Simulation summary

DFT-LDA gives ordered Hg0.75Zn0.25Te [P-4m2, no. 115] (+2.4% biaxial strain in the (001) plane) (remark: without LO-TO splitting) a top optical phonon of 166 cm-1.
DFT (PBEsol) gives WSiC2 [P3m1] (remark: without LO-TO splitting) a top optical phonon of 787 cm-1.
PET-MAD-S 1.6 (machine-learned potential) predicts that SrMg2Al [P4/mmm] (remark: without LO-TO splitting) has a top optical phonon of 234 cm-1.
SevenNet-l3i5 (machine-learned potential) predicts that a 2D slab of TaS2 (tantalum disulfide) (remark: without LO-TO splitting) has a top optical phonon of 349 cm-1.
rigid-ion Morse (force field) predicts that Ba3Ti2SnO9 [Cmm2, no. 35] (remark: doubtful; without LO-TO splitting) has a top optical phonon of 696 cm-1.
DFT-LDA gives ordered AcZn0.5Hg0.5 [Fm-3m, no. 225] (remark: without LO-TO splitting) a top optical phonon of 91 cm-1.
r2SCAN meta-GGA gives NiAs-type PtPb (remark: without LO-TO splitting) a top optical phonon of 162 cm-1.
PET-OMat-S (machine-learned potential) gives WMo [Cmmm] (+0.8% uniaxial strain along [001]) (remark: without LO-TO splitting) a top optical phonon of 236 cm-1.
PET-MAD-S 1.6 (machine-learned potential) predicts that delta-niobium nitride (remark: without LO-TO splitting) has a top optical phonon of 374 cm-1.
r²SCAN+rVV10 gives 2H-MoTe2 [P63/mmc] (+2% biaxial strain in the (0001) plane) (remark: without LO-TO splitting) a top optical phonon of 289 cm-1. As measured, unstrained MoTe2 (P63/mmc) has a highest zone-centre phonon of 290 cm⁻¹ (micro-Raman).
DFT (PBEsol) gives CaHgBi [F-43m, no. 216] (on the lattice of CaAuBi) (remark: without LO-TO splitting) a top optical phonon of 184 cm-1.
EAM (force field) gives hcp Al [P63/mmc] (remark: without LO-TO splitting) a top optical phonon of 290 cm-1.
DFT (PBEsol) gives Na3AsSe4 [I-43m] (on the lattice of Na3PSe4) (remark: without LO-TO splitting) a top optical phonon of 280 cm-1.
SevenNet-0 (machine-learned potential) predicts that Fe2PtNi [R-3m, no. 166] (remark: without LO-TO splitting) has a top optical phonon of 312 cm-1.
DFT (PBEsol) gives ZrPtSi [Pnma] (+1.5% biaxial strain in the (001) plane) (remark: without LO-TO splitting) a top optical phonon of 379 cm-1.
DFT (PBEsol) gives Pd2AgCu [Fm-3m, no. 225] (remark: without LO-TO splitting) a top optical phonon of 206 cm-1.